Computed values

We ran rev-vdW-DF2 on CdCuGe2O4 (No. 99) and found that its DOS within ~0.2 eV of EF is 0.254 states/eV per atom, its spin polarization near the Fermi level is -15.10 % and its max. atomic spin moment ms is 0.481 μB.
We ran PBE+D3(BJ) on SnNbS2Se2 (P3m1) (at 2 GPa) and found that its DOS within ~0.2 eV of EF is 0.503 states/eV per atom.
In experiments on Si (diamond type, Fd-3m), the density is 2.33 g/cm³. When R8 Si (R-3) is calculated with DFT (PBEsol), the a is 9.379 Å, the lattice constant c is 5.610 Å, the ρ is 2.619 g/cm3 and the mean nearest-neighbour (NN) spacing is 2.362 Å.
We ran DFT-LDA on Y2FeAl3 intermetallic (No. 166) and found that its DOS within ~0.2 eV of EF is 0.894 states/eV per atom, its spin polarization near the Fermi level is -25.79 % and its max. atomic spin moment ms is 1.913 μB.
When the vanadium silicide VSi (No. 65) is calculated with rSCAN, the DOS within ~0.2 eV of EF is 0.645 states/eV per atom and the Fermi velocity averaged over the Fermi surface is 4.895 10⁵ m/s.
When InAlPAs (Pmm2) is calculated with PBE0@PBE, the computed bandgap is 2.41 eV.
When GeSi5N8 (R-3m) (+2.4% biaxial strain in the (0001) plane, other dimensions held) is calculated with DFT (PBE), the mean nearest-neighbour (NN) spacing is 1.860 Å, the shortest bond length from Ge to its first coordination sphere is 1.992 Å and the d_max from Ge to its first coordination shell is 1.992 Å.
We ran DFT (PBE) on LiBF4 (P-43m) and found that its bulk modulus B is 38 GPa.
We ran DFT (PBEsol) on BaMn2Bi2 intermetallic (No. 139) (biaxially strained by +3.6% in the (100) plane, cell otherwise fixed) and found that its total magnetic moment per atom is 0.00 μB/atom.
When TiSiO4 (No. 150) is calculated with DFT (PBE), the harmonic mean of the directional hole effective masses is 1.620 m0.
When SiO2 (P42/mnm) is measured, the optical gap is 8.75 eV (single crystal, 290 K, optical absorption threshold). We ran HSE06@PBE on stishovite (SiO2) (P42/mnm) and found that its computed bandgap is 7.51 eV.
We ran DFT (PBEsol) on CeOSe (No. 216) (lattice fixed to that of CeOS) and found that its computed minimum direct energy gap is 1.180 eV.
In experiments on unstrained PbHfO3 (perovskite, Pbam), the band gap is 3.4 eV (optical measurement). When the lead hafnium oxide PbHfO3 (No. 160) ((0001) biaxial strain, ε = +2%) is calculated with DFT-LDA, the computed bandgap is 2.92 eV.
When a nanosheet of AsSbSTe2 is calculated with PBE+SOC (remark: doubtful), the E_vac − E_CBM is 4.84 eV.
We ran MACE-MPA-0 (machine-learned potential) on half-Heusler LuPtBi (F-43m) and found that its volume per atom is 24.4 Å^3/atom.
We ran r2SCAN meta-GGA on SnGeSb4Se8 (No. 8) (remark: doubtful: it includes the strain energy of another functional's geometry) and found that its formation energy is -0.22 eV atom⁻¹.